{"compound": "titanium tantalum germanide TiTaGe2", "space_group": "Cmmm, no. 65", "method": "PET-OMat-S (machine-learned potential)", "remark": "without LO-TO splitting", "maximum zone-center phonon frequency (no LO-TO splitting) [1/cm]": 277}
{"compound": "NbMo2", "space_group": "I4/mmm", "method": "SevenNet-0 (machine-learned potential)", "remark": "without LO-TO splitting", "maximum zone-center phonon frequency (no LO-TO splitting) [1/cm]": 190}
{"compound": "V4C3N", "space_group": "Pm-3m, no. 221", "method": "PET-OMat-S (machine-learned potential)", "remark": "without LO-TO splitting", "maximum zone-center phonon frequency (no LO-TO splitting) [1/cm]": 657}
{"compound": "CsCl-type AgLa", "space_group": "Pm-3m, no. 221", "method": "PBEsol", "remark": "without LO-TO splitting", "maximum zone-center phonon frequency (no LO-TO splitting) [1/cm]": 103}
{"compound": "rock salt titanium(IV) carbide", "space_group": "Fm-3m, no. 225", "system": "at 4 GPa", "method": "GFN1-xTB (tight binding)", "remark": "without LO-TO splitting", "maximum zone-center phonon frequency (no LO-TO splitting) [1/cm]": 397}
{"compound": "calcium aluminum silicide CaAl2Si2", "space_group": "P-3m1, no. 164", "system": "+3% biaxial strain in the (0001) plane", "method": "PBE", "remark": "without LO-TO splitting", "maximum zone-center phonon frequency (no LO-TO splitting) [1/cm]": 340}
{"compound": "Hg2SSe", "space_group": "P3m1, no. 156", "method": "PET-MAD-S 1.6 (machine-learned potential)", "remark": "without LO-TO splitting", "maximum zone-center phonon frequency (no LO-TO splitting) [1/cm]": 238}
{"compound": "wurtzite cadmium monosulfide", "system": "-1.6% biaxial strain in the (0001) plane", "method": "LDA", "remark": "without LO-TO splitting", "maximum zone-center phonon frequency (no LO-TO splitting) [1/cm]": 309, "experiment": "CdS (F-43m): highest zone-centre phonon = 246 cm⁻¹ (film, 4.1 nm, 100 K, in situ resonant Raman)"}
{"compound": "KMgSb", "space_group": "P4/nmm", "system": "-3% biaxial strain in the (001) plane", "method": "PET-OMat-S (machine-learned potential)", "remark": "without LO-TO splitting", "maximum zone-center phonon frequency (no LO-TO splitting) [1/cm]": 268}
{"compound": "CdInS2Cl", "space_group": "P2/m, no. 10", "method": "MACE-MPA-0 (machine-learned potential)", "remark": "without LO-TO splitting", "maximum zone-center phonon frequency (no LO-TO splitting) [1/cm]": 328}
{"compound": "indium(II) telluride", "space_group": "P6_3/mmc, no. 194", "method": "r²SCAN+D3(BJ)", "remark": "without LO-TO splitting", "maximum zone-center phonon frequency (no LO-TO splitting) [1/cm]": 207}
{"compound": "Ge2Sc2Te5", "space_group": "P-3m1", "system": "-1.2% biaxial strain in the (0001) plane", "method": "rVV10", "remark": "without LO-TO splitting", "maximum zone-center phonon frequency (no LO-TO splitting) [1/cm]": 234}
{"compound": "GaAlNSb", "space_group": "Pmm2, no. 25", "method": "MACE-MPA-0 (machine-learned potential)", "remark": "doubtful: it relaxed to a cell whose proportions differ from the given one's by over 8%; without LO-TO splitting", "maximum zone-center phonon frequency (no LO-TO splitting) [1/cm]": 616}
{"compound": "zirconium hafnium oxide Zr3HfO8", "space_group": "P-4m2, no. 115", "system": "+2.25% biaxial strain in the (001) plane", "method": "PBEsol", "remark": "without LO-TO splitting", "maximum zone-center phonon frequency (no LO-TO splitting) [1/cm]": 634}
{"compound": "lanthanum palladium nickel oxide La4PdNiO8", "space_group": "C2/m, no. 12", "method": "PET-OMat-S (machine-learned potential)", "remark": "not the ground state; without LO-TO splitting", "maximum zone-center phonon frequency (no LO-TO splitting) [1/cm]": 705}
{"compound": "calcium lead titanium oxide CaPbTi2O6", "space_group": "Pmm2, no. 25", "method": "PBE", "remark": "without LO-TO splitting", "maximum zone-center phonon frequency (no LO-TO splitting) [1/cm]": 757}
{"compound": "Hg2SeTe", "space_group": "R3m, no. 160", "system": "on the lattice of Cd2SeTe", "method": "r²SCAN", "remark": "without LO-TO splitting", "maximum zone-center phonon frequency (no LO-TO splitting) [1/cm]": 163}
{"compound": "CdZnTe2", "space_group": "P3m1", "system": "-0.8% biaxial strain in the (0001) plane", "method": "bond-order (force field)", "remark": "without LO-TO splitting", "maximum zone-center phonon frequency (no LO-TO splitting) [1/cm]": 228}
{"compound": "Al2TeSe", "space_group": "R3m, no. 160", "method": "PET-OMAD-S+D3(BJ) (machine-learned potential)", "remark": "without LO-TO splitting", "maximum zone-center phonon frequency (no LO-TO splitting) [1/cm]": 444}
{"compound": "barium strontium zirconium oxide BaSrZr2O6", "space_group": "Pmm2, no. 25", "method": "SevenNet-0 (machine-learned potential)", "remark": "without LO-TO splitting", "maximum zone-center phonon frequency (no LO-TO splitting) [1/cm]": 734}
{"compound": "B4 zinc monoxide", "system": "+2.4% uniaxial strain along [0001], other dimensions held", "method": "CHGNet 0.3.0 (machine-learned potential)", "remark": "without LO-TO splitting", "maximum zone-center phonon frequency (no LO-TO splitting) [1/cm]": 449, "experiment": "unstrained ZnO (P63mc): highest zone-centre phonon = 551.7 cm⁻¹ (single crystal, 10 K, inelastic neutron scattering)"}
{"compound": "ruthenium molybdenum silicide RuMo2Si6", "space_group": "P-3m1, no. 164", "method": "MACE-MPA-0 (machine-learned potential)", "remark": "without LO-TO splitting", "maximum zone-center phonon frequency (no LO-TO splitting) [1/cm]": 378}
{"compound": "manganese mercury sulfide MnHgS2", "space_group": "P-4m2, no. 115", "method": "PET-OMat-S (machine-learned potential)", "remark": "not the ground state; without LO-TO splitting", "maximum zone-center phonon frequency (no LO-TO splitting) [1/cm]": 269}
{"compound": "Co4GeAs", "space_group": "P-6m2, no. 187", "method": "SevenNet-0 (machine-learned potential)", "remark": "without LO-TO splitting", "maximum zone-center phonon frequency (no LO-TO splitting) [1/cm]": 249}